Simulation summary

At the MS0 level, Fe2Pt3Al in Cmmm (AFM, alternating (100) planes) shows an electronic DOS in a window of about ±0.4 eV centered on the Fermi energy of 0.612 states/eV per atom and a highest spin moment of any atom of 2.903 Bohr magnetons. At the GW (G₀W₀@r2SCAN) level, ZnSn2O5 in C2/c shows a computed smallest valence-to-conduction band gap at the same k-point of 3.059 eV. According to PET-OMAD-S (machine-learned potential), InAl3N2As2 in Cmm2 (remark: doubtful: it relaxed to a cell whose proportions differ from the given one's by over 8%; without LO-TO splitting) has a highest optical phonon frequency at Γ of 539 cm-1. According to M06-2X, C14H14Cl2N2OCd in P-1 has a computed smallest valence-to-conduction band gap at the same k-point of 5.314 eV. According to PBEsol, Mn2Ru4SiGe in P4/mmm has a wavenumber of the lowest-lying optical phonon at the Brillouin zone centre (negative if imaginary) of 137.1 cm-1. According to HSE06+D3, C4H3N3 in Pc (+1.5% uniaxial deformation along [001]) has an atomic volume of 10.9 Å3/atom. Experimentally, unstrained C4H3N3 (Pc) has a volume of 10.74 Å³/atom (158 K, diffraction). According to PBEsol, In3AlN2As2 in P3m1 (remark: doubtful: the cell is unstable against strain in DFT) has a bulk elastic modulus of 79 GPa. At the BEEF-vdW level, Ta5Cr in P-3m1 shows an electronic DOS in a window of about ±0.2 eV centered on the Fermi energy of 1.224 states/eV per atom. According to PBEsol, Hf5Mn4Co in P4/mmm (cell parameters taken from Ti5Mn4Co) has a mean nearest-neighbour distance of 2.535 Å and an average Hf-site bond length (8 nearest neighbors) of 2.541 Å. According to PBEsol+DMFT, cubic LaMn7O12 (P = 6 GPa) has a largest screened d-shell local moment in the paramagnetic phase of 3.951 Bohr magnetons and a max. instantaneous d moment of 4.029 Bohr magnetons. At the HSE12s level, AgCd5 in I4/mcm shows a computed band-gap energy of 0.00 eV. According to PET-MAD-S 1.6 (machine-learned potential), ZrZn2Ga in P63/mmc (remark: without LO-TO splitting) has a highest optical phonon frequency at Γ of 221 cm-1.